Computed values

We ran PBEsol on Pt$_4$ScSi (P4/mmm, No. 123) and found that its energy of formation is -0.80 eV/atom.
When Cs3TaS4 (I-43m) is calculated with r2SCAN+rVV10, the density is 4.06 g/cm³, the energy above competing phases is 69 meV/atom and the cohesive energy is 4.35 eV/atom.
Experimentally, VN (Fm-3m) has a density of 6.13 g/cm³ (298 K). Experimentally, VN (cubic, Fm-3m) has a cohesive energy of 6.24 eV per atom (atomization enthalpy at 298 K, thermochemical cycle). When VN (P6$_3$/mmc, No. 194) is calculated with r2SCAN, the density is 6.11 g/cm³, the energy above competing phases is 112 meV/atom, the cohesive energy is 5.97 eV/atom and the states at Fermi level is 0.34 per eV per atom.
Measurements on Mg2Dy (P63/mmc) find a volume of 25.53 Å³/atom (diffraction). When C14 Laves phase Mg$_2$Dy (P6$_3$/mmc, No. 194) is calculated with PBE, the volume is 25.9 Å³/atom.
We ran r2SCAN on Ni$_2$ZrHfP$_2$ (P-3m1, No. 164) and found that its density is 8.55 g/cm³, its cohesive energy is 5.89 eV/atom and its states at Fermi level is 0.54 per eV per atom.
We ran PBE on CrTl$_3$Cl$_5$ (I4/mcm, No. 140) and found that its net moment is 0.00 μB/atom.
We ran PBE on Bi$_3$Ba$_2$F$_{13}$ (P1, No. 1) and found that its theoretical least direct gap is 4.51 eV.
We ran r2SCAN on Cr$_3$AlZn$_2$Te$_8$ (R-3m, No. 166) and found that its energy of formation is -0.50 eV/atom.
We ran r2SCAN+rVV10 on SnBaAg$_2$S$_4$ (I222, No. 23) and found that its bulk modulus is 43 GPa.
We ran r2SCAN+U on NiZnLa$_3$SrO$_8$ (P4mm, No. 99) and found that its volume is 13.4 Å³/atom.
We ran HSE06 on ErTbCl$_6$ (P-3, No. 147) (remark: 4f levels left out) and found that its theoretical band gap is 5.21 eV.
When AlMg$_3$LuYb$_3$ (R-3m, No. 166) is calculated with r2SCAN, the bulk modulus is 40 GPa.